## Mo3ReS8 (Pmm2, #25), (010) biaxial strain, ε = +1.6%
r2SCAN+D3(BJ) results
average volume per atom: 18.2 A^3/atom

## Pb4C3Ge (Amm2, #38)
rev-vdW-DF2 results
average volume per atom: 23.0 A^3/atom

## SnSTe (P63mc, #186)
r2SCAN+D3(BJ) results
average volume per atom: 26.3 A^3/atom

## ordered NaBr0.75Cl0.25 (Pm-3m, #221), 2 GPa
DFT-PBEsol results
average volume per atom: 23.4 A^3/atom

## MgZnH3F (Amm2, #38)
PET-MAD-S 1.6 (machine-learned potential) results
average volume per atom: 9.9 A^3/atom

## Na2PdH2 (I4/mmm)
DFT-PBEsol results
average volume per atom: 14.0 A^3/atom

## Hg4SeTe2S (Aem2, #39), (001) biaxial strain, ε = -2.25%
Stillinger-Weber (force field) results
average volume per atom: 29.4 A^3/atom

## ordered W0.5Mo0.5O3 (Imma, #74)
PET-MAD-S 1.6 (machine-learned potential) results
average volume per atom: 14.1 A^3/atom

## Ta3Ga2 (P4/mbm, #127), (110) biaxial strain, ε = -1%
DFT-PBE results
average volume per atom: 16.5 A^3/atom

## SnCdO2 (P4mm), at 3 GPa
vdW-DF-cx results
average volume per atom: 17.7 A^3/atom

## Hf3ZrO8 (P-4m2), -1.2% biaxial strain in the (001) plane
DFT-PBE results
average volume per atom: 11.1 A^3/atom

## LiNiP2O7 (C2), +0.8% biaxial strain in the (100) plane
DFT-r2SCAN results
average volume per atom: 10.1 A^3/atom

## Zn2Cd2SeTe3 (C2, #5)
DFT-r2SCAN results
average volume per atom: 30.1 A^3/atom

## ordered Mg0.5Hg0.5Br2 (P-4m2, #115)
SevenNet-l3i5+D3(BJ) (machine-learned potential) results
average volume per atom: 32.6 A^3/atom

## AgKBr2 (P4/mmm, #123)
PET-MAD-S 1.6 (machine-learned potential) results
average volume per atom: 26.7 A^3/atom

## SiO2 (P6222), -1.2% biaxial strain in the (0001) plane
DFT-PBEsol results
average volume per atom: 13.7 A^3/atom
lab value: unstrained SiO2 (P6222): volume 13.23 Å³/atom (diffraction)

## Pb3ZrTi2O9 (Pmm2), +2% biaxial strain in the (001) plane
SevenNet-0+D3(BJ) (machine-learned potential) results
average volume per atom: 13.8 A^3/atom

## Hf2Pd (I4/mmm)
r2SCAN+rVV10 results
average volume per atom: 19.0 A^3/atom
lab value: volume 19.48 Å³/atom (diffraction)

## Sc2ZrAs2S2 (Pmmm, #47), (010) biaxial strain, ε = +3%
DFT-PBEsol results
average volume per atom: 21.7 A^3/atom

## Nb2IrCo (P4/mmm)
MACE-MPA-0 (machine-learned potential) results
average volume per atom: 15.3 A^3/atom

## AlB3As4 (Imm2, #44)
r2SCAN+D3(BJ) results
average volume per atom: 15.7 A^3/atom

## Sr2HfTiO6 (Pmm2, #25)
DFT-PBE results
average volume per atom: 13.4 A^3/atom

## Re2AgZn (P4/mmm, #123)
DFT-r2SCAN results
average volume per atom: 15.0 A^3/atom

## MgZnH2F2 (Cmmm, #65)
DFT-PBEsol results
average volume per atom: 10.4 A^3/atom

## ordered In0.5Al0.5Sb (R3m, #160)
vdW-DF results
average volume per atom: 35.1 A^3/atom

## Fe3Co2Mn (P-3m1)
PET-OMat-S (machine-learned potential) results
average volume per atom: 11.2 A^3/atom

## Co2Ni2GeSi3 (Pm, #6)
GFN1-xTB (tight binding) results
average volume per atom: 12.9 A^3/atom

## niobium disulfide (NbS2) (R-3m, #166)
r2SCAN+rVV10 results
average volume per atom: 19.9 A^3/atom

## K2La2V3O10 (I4/mmm, #139)
DFT-PBE results
average volume per atom: 12.9 A^3/atom

## tungsten digermanide (WGe2) (I4/mmm, #139)
PBE+D3(BJ) results
average volume per atom: 15.0 A^3/atom

## Al2NbSbO8 (Cm, #8)
DFT-r2SCAN results
average volume per atom: 11.7 A^3/atom

## InSb2AlN4 (P-4m2, #115)
DFT (LDA) results
average volume per atom: 15.3 A^3/atom